Relaxed structures from a DFT study of Co on Zn's site in ZnInGaO4 (R3m); ordered model, neutral

They can include metastable forms, forms that only their symmetry keeps from distorting, and reference structures, such as a clean host or a free molecule. Many lattices were held, and may come from another functional.

A supercell with the defect (1 Co, 9 Ga, 9 In, 36 O and 8 Zn atoms, net moment 3 μB), relaxed in r2SCAN:
63
Lattice="-4.9757 -8.6182 0 -9.9514 0 0 3.3171 -3.8303 -8.603" pbc="T T T"
Co -6.634 -3.83 -8.552
O -8.292 -10.532 -8.049
O -4.976 -10.533 -8.046
O -1.656 -10.514 -8.047
O -6.635 -7.66 -8.046
O -3.315 -7.659 -8.047
O 0.001 -7.66 -8.046
O -4.958 -4.794 -8.047
O -1.658 -4.786 -8.047
O 1.642 -4.797 -8.049
O -6.636 -3.833 -6.166
Ga -11.611 -10.529 -6.077
Ga -8.291 -10.534 -6.074
Ga -4.978 -10.533 -6.071
O -9.949 -9.578 -6.085
O -6.635 -9.578 -6.092
O -3.321 -9.577 -6.091
Ga -9.952 -7.663 -6.076
Ga -6.634 -7.664 -6.071
Ga -3.319 -7.663 -6.073
O -8.293 -6.709 -6.085
O -4.977 -6.708 -6.091
O -1.661 -6.706 -6.09
Ga -8.299 -4.793 -6.078
Ga -4.971 -4.793 -6.076
Ga -1.659 -4.789 -6.076
O -3.316 -3.83 -6.084
O -0.003 -3.829 -6.085
O -9.953 -7.66 -4.121
O -6.631 -7.664 -4.115
O -3.32 -7.663 -4.116
O -8.282 -4.783 -4.128
O -4.988 -4.787 -4.125
O -1.658 -4.791 -4.121
O -6.639 -1.927 -4.126
O -3.312 -1.913 -4.117
O -0.001 -1.911 -4.115
In -9.95 -9.577 -3.054
In -8.291 -6.703 -3.052
In -9.949 -3.83 -3.052
In -3.317 -3.83 -3.054
In -13.272 -9.574 -3.035
In -6.629 -9.573 -3.027
In -11.609 -6.703 -3.047
In -4.975 -6.707 -3.035
In -6.633 -3.83 -3.033
O -11.604 -8.619 -1.988
O -8.295 -8.614 -1.985
O -4.972 -8.616 -1.953
O -9.946 -5.743 -1.988
O -6.635 -5.745 -1.982
O -3.314 -5.74 -1.988
O -8.292 -2.874 -1.982
O -4.971 -2.871 -1.984
O -1.656 -2.878 -1.985
Zn -11.606 -8.615 -0.014
Zn -8.296 -8.614 -0.014
Zn -9.949 -5.743 -0.012
Zn -6.636 -5.743 -0.009
Zn -3.314 -5.742 -0.014
Zn -8.292 -2.874 -0.009
Zn -4.974 -2.871 -0.009
Zn -1.657 -2.876 -0.014

A supercell with the defect (1 Co, 25 Ga, 25 In, 100 O and 24 Zn atoms, net moment 3 μB), relaxed in r2SCAN:
175
Lattice="-8.2929 -4.7879 8.603 0 9.5758 8.603 -8.2929 4.7879 -8.603" pbc="T T T"
Co -8.293 4.788 -8.551
O -8.293 4.788 -6.172
Ga -9.958 3.827 -6.08
Ga -6.628 3.827 -6.081
Ga -8.293 6.71 -6.081
O -9.94 3.837 -4.13
O -6.646 3.837 -4.13
O -8.293 6.689 -4.13
In -9.95 1.915 -3.052
In -6.636 1.916 -3.052
In -11.609 4.789 -3.052
In -4.977 4.789 -3.052
In -9.952 7.659 -3.052
In -6.634 7.659 -3.052
In -13.268 1.915 -3.048
In -3.318 1.915 -3.048
In -8.293 4.788 -3.033
In -8.293 10.533 -3.048
O -11.605 2.876 -1.989
O -8.293 2.871 -1.984
O -4.981 2.876 -1.989
O -9.953 5.746 -1.984
O -6.633 5.746 -1.984
O -8.293 8.612 -1.989
Zn -11.608 2.874 -0.014
Zn -8.293 2.872 -0.009
Zn -4.978 2.874 -0.014
Zn -9.952 5.746 -0.009
Zn -6.634 5.746 -0.009
Zn -8.293 8.615 -0.014
O -13.266 1.917 0.554
O -9.952 1.914 0.555
O -6.634 1.914 0.555
O -3.32 1.916 0.554
O -11.611 4.788 0.555
O -8.293 4.788 0.554
O -4.975 4.788 0.555
O -9.952 7.661 0.555
O -6.634 7.661 0.555
O -8.293 10.53 0.554
Ga -11.608 -0.958 2.528
Ga -8.293 -0.959 2.532
Ga -4.978 -0.958 2.528
O -13.265 0.002 2.513
O -9.95 0.001 2.516
O -6.636 0.001 2.516
O -3.321 0.002 2.513
Ga -13.266 1.917 2.527
Ga -9.951 1.915 2.528
Ga -6.635 1.915 2.528
Ga -3.32 1.916 2.527
O -14.924 2.875 2.513
O -11.608 2.874 2.513
O -8.293 2.873 2.511
O -4.978 2.874 2.513
O -1.662 2.875 2.513
Ga -14.926 4.79 2.528
Ga -11.61 4.788 2.528
Ga -8.293 4.788 2.528
Ga -4.976 4.788 2.528
Ga -1.66 4.79 2.528
O -13.267 5.747 2.515
O -9.951 5.745 2.511
O -6.635 5.745 2.511
O -3.319 5.747 2.515
Ga -13.27 7.661 2.532
Ga -9.952 7.66 2.528
Ga -6.634 7.66 2.528
Ga -3.316 7.661 2.532
O -11.61 8.616 2.516
O -8.293 8.616 2.513
O -4.976 8.616 2.515
Ga -11.612 10.531 2.528
Ga -8.293 10.53 2.527
Ga -4.974 10.531 2.528
O -9.952 11.487 2.513
O -6.634 11.487 2.513
O -11.611 -0.958 4.482
O -8.293 -0.963 4.487
O -4.975 -0.958 4.482
O -13.268 1.916 4.482
O -9.951 1.916 4.483
O -6.635 1.916 4.483
O -3.318 1.916 4.482
O -14.928 4.787 4.482
O -11.609 4.788 4.483
O -8.293 4.788 4.483
O -4.977 4.788 4.483
O -1.658 4.787 4.482
O -13.273 7.663 4.487
O -9.951 7.659 4.483
O -6.635 7.659 4.483
O -3.313 7.663 4.487
O -11.61 10.534 4.482
O -8.293 10.532 4.482
O -4.977 10.534 4.482
In -8.293 -2.878 5.574
In -9.951 0 5.556
In -6.635 0 5.556
In -11.61 2.873 5.558
In -8.293 2.873 5.559
In -4.977 2.873 5.558
In -13.269 5.746 5.556
In -9.951 5.745 5.559
In -6.635 5.745 5.559
In -3.318 5.746 5.556
In -14.931 8.62 5.574
In -11.61 8.618 5.555
In -8.293 8.617 5.558
In -4.976 8.618 5.555
In -1.655 8.62 5.574
O -9.957 -1.913 6.621
O -6.63 -1.912 6.621
O -11.611 0.957 6.618
O -8.293 0.957 6.62
O -4.975 0.957 6.618
O -13.27 3.829 6.618
O -9.952 3.83 6.622
O -6.635 3.83 6.622
O -3.317 3.829 6.618
O -14.928 6.697 6.621
O -11.61 6.703 6.62
O -8.293 6.703 6.622
O -4.976 6.703 6.62
O -1.659 6.697 6.62
O -13.264 9.578 6.62
O -9.951 9.577 6.618
O -6.635 9.577 6.618
O -3.322 9.579 6.62
Zn -9.956 -1.911 8.592
Zn -6.631 -1.91 8.592
Zn -11.611 0.959 8.591
Zn -8.293 0.959 8.594
Zn -4.975 0.959 8.591
Zn -13.267 3.829 8.591
Zn -9.951 3.831 8.596
Zn -6.635 3.831 8.596
Zn -3.319 3.829 8.591
Zn -14.925 6.697 8.592
Zn -11.609 6.702 8.594
Zn -8.293 6.702 8.596
Zn -4.977 6.702 8.594
Zn -1.661 6.697 8.592
Zn -13.262 9.577 8.592
Zn -9.95 9.575 8.591
Zn -6.637 9.575 8.591
Zn -3.324 9.577 8.592
O -8.293 -2.853 9.156
O -9.953 0.004 9.16
O -6.633 0.004 9.16
O -11.61 2.873 9.161
O -8.293 2.873 9.162
O -4.976 2.873 9.161
O -13.266 5.742 9.16
O -9.952 5.745 9.162
O -6.635 5.745 9.162
O -3.32 5.742 9.16
O -14.91 8.608 9.156
O -11.606 8.617 9.16
O -8.293 8.618 9.161
O -4.98 8.617 9.16
O -1.677 8.608 9.156
O -8.293 0.959 11.119
Ga -8.293 2.874 11.136
O -9.951 3.831 11.116
O -6.635 3.831 11.116
Ga -9.95 5.745 11.136
Ga -6.636 5.745 11.136
O -11.609 6.702 11.119
O -8.293 6.702 11.116
O -4.977 6.702 11.119
O -8.293 2.876 13.092
O -9.948 5.743 13.092
O -6.638 5.743 13.092
O -8.293 4.788 15.255

A supercell with the defect (1 Co, 9 Ga, 9 In, 36 O and 8 Zn atoms, net moment 3 μB), relaxed in HSE06:
63
Lattice="-4.9688 -8.6062 0 -9.9376 0 0 3.3125 -3.825 -8.6122" pbc="T T T"
Co -6.625 -3.824 -8.57
O -8.282 -10.518 -8.049
O -4.97 -10.518 -8.047
O -1.655 -10.5 -8.047
O -6.626 -7.649 -8.047
O -3.312 -7.648 -8.047
O -0.001 -7.649 -8.046
O -4.953 -4.788 -8.047
O -1.657 -4.78 -8.047
O 1.64 -4.79 -8.048
O -6.628 -3.827 -6.158
Ga -11.596 -10.513 -6.079
Ga -8.281 -10.519 -6.076
Ga -4.972 -10.519 -6.074
O -9.937 -9.564 -6.084
O -6.627 -9.565 -6.091
O -3.318 -9.563 -6.088
Ga -9.939 -7.652 -6.078
Ga -6.626 -7.653 -6.074
Ga -3.315 -7.652 -6.075
O -8.283 -6.7 -6.084
O -4.971 -6.699 -6.088
O -1.66 -6.696 -6.088
Ga -8.289 -4.786 -6.081
Ga -4.965 -4.787 -6.079
Ga -1.658 -4.783 -6.078
O -3.313 -3.825 -6.083
O -0.005 -3.824 -6.084
O -6.623 -7.654 -4.117
O -3.316 -7.652 -4.117
O -9.94 -7.65 -4.122
O -8.273 -4.777 -4.129
O -4.98 -4.781 -4.127
O -1.657 -4.784 -4.122
O -6.63 -1.923 -4.127
O -3.31 -1.911 -4.119
O -0.002 -1.91 -4.116
In -9.937 -9.564 -3.062
In -11.594 -6.694 -3.056
In -8.28 -6.694 -3.06
In -9.937 -3.825 -3.06
In -3.313 -3.825 -3.062
In -13.254 -9.561 -3.045
In -6.621 -9.561 -3.038
In -4.97 -6.698 -3.045
In -6.625 -3.825 -3.045
O -11.589 -8.607 -2.001
O -8.284 -8.603 -1.999
O -4.966 -8.605 -1.971
O -9.933 -5.735 -2.001
O -6.626 -5.736 -1.997
O -3.311 -5.733 -2.001
O -8.28 -2.87 -1.997
O -4.966 -2.867 -1.998
O -1.654 -2.873 -1.999
Zn -11.59 -8.605 -0.019
Zn -8.285 -8.603 -0.018
Zn -9.937 -5.736 -0.017
Zn -6.627 -5.734 -0.015
Zn -3.311 -5.734 -0.019
Zn -8.281 -2.871 -0.015
Zn -4.968 -2.867 -0.015
Zn -1.657 -2.872 -0.018

A supercell with the defect (1 Co, 9 Ga, 9 In, 36 O and 8 Zn atoms, net moment 3 μB), relaxed in PBEsol:
63
Lattice="-4.9748 -8.6167 0 -9.9497 0 0 3.3166 -3.8296 -8.5971" pbc="T T T"
Co -6.635 -3.829 -8.529
O 1.649 -4.791 -8.051
O -8.291 -10.53 -8.046
O -4.977 -10.531 -8.043
O -1.655 -10.524 -8.047
O -6.635 -7.659 -8.043
O -3.315 -7.657 -8.045
O 0 -7.659 -8.045
O -4.968 -4.786 -8.047
O -1.659 -4.785 -8.045
O -6.636 -3.833 -6.178
Ga -11.61 -10.527 -6.071
Ga -8.29 -10.532 -6.069
Ga -4.977 -10.531 -6.067
O -9.949 -9.577 -6.083
O -6.635 -9.576 -6.089
O -3.321 -9.575 -6.093
Ga -9.951 -7.661 -6.073
Ga -6.633 -7.663 -6.067
Ga -3.319 -7.662 -6.069
O -8.292 -6.707 -6.084
O -4.977 -6.707 -6.093
O -1.662 -6.705 -6.086
Ga -8.298 -4.792 -6.075
Ga -4.971 -4.792 -6.07
Ga -1.66 -4.788 -6.073
O -3.317 -3.829 -6.083
O -0.004 -3.829 -6.084
O -9.952 -7.659 -4.118
O -6.629 -7.663 -4.109
O -3.323 -7.664 -4.11
O -8.28 -4.781 -4.124
O -4.99 -4.788 -4.12
O -1.659 -4.79 -4.118
O -6.641 -1.928 -4.121
O -3.312 -1.912 -4.113
O -0.001 -1.909 -4.109
In -9.95 -9.576 -3.053
In -3.318 -3.829 -3.053
In -13.273 -9.572 -3.023
In -6.628 -9.571 -3.018
In -11.608 -6.702 -3.046
In -8.29 -6.702 -3.049
In -4.976 -6.709 -3.023
In -9.949 -3.829 -3.049
In -6.633 -3.83 -3.027
O -11.602 -8.618 -1.986
O -8.297 -8.613 -1.984
O -9.945 -5.742 -1.988
O -6.636 -5.744 -1.978
O -3.314 -5.739 -1.986
O -8.292 -2.875 -1.978
O -4.971 -2.87 -1.983
O -1.657 -2.879 -1.983
O -4.973 -8.616 -1.931
Zn -11.607 -8.613 -0.014
Zn -8.293 -8.612 -0.015
Zn -9.948 -5.742 -0.014
Zn -6.635 -5.744 -0.006
Zn -3.314 -5.744 -0.014
Zn -8.293 -2.872 -0.006
Zn -4.974 -2.87 -0.01
Zn -1.656 -2.874 -0.015
